{"compound": "Se4TeZr", "space_group": "No. 12", "method": "HSE06+D3(BJ)", "formation energy per atom [eV per atom]": -0.75}
{"compound": "La4O12Ti3", "space_group": "No. 148", "system": "-0.8% biaxial strain in the (0001) plane", "method": "HSE06", "calculated minimum direct band gap [eV]": 4.609, "lab value": "unstrained La4O12Ti3 (R-3): band gap = 3.95 eV (powder, diffuse reflectance onset)"}
{"compound": "Al7Cu2NiRu4", "space_group": "No. 12", "method": "r2SCAN", "D(E) averaged from about 0.4 eV below to about 0.4 eV above EF [states/eV per atom]": 0.356}
{"compound": "C12H12Br2Cl2CuN2", "space_group": "No. 2", "system": "+3% biaxial strain in the (001) plane, other dimensions held", "method": "N12-SX", "largest atomic spin magnetic moment [μ_B]": 0.599}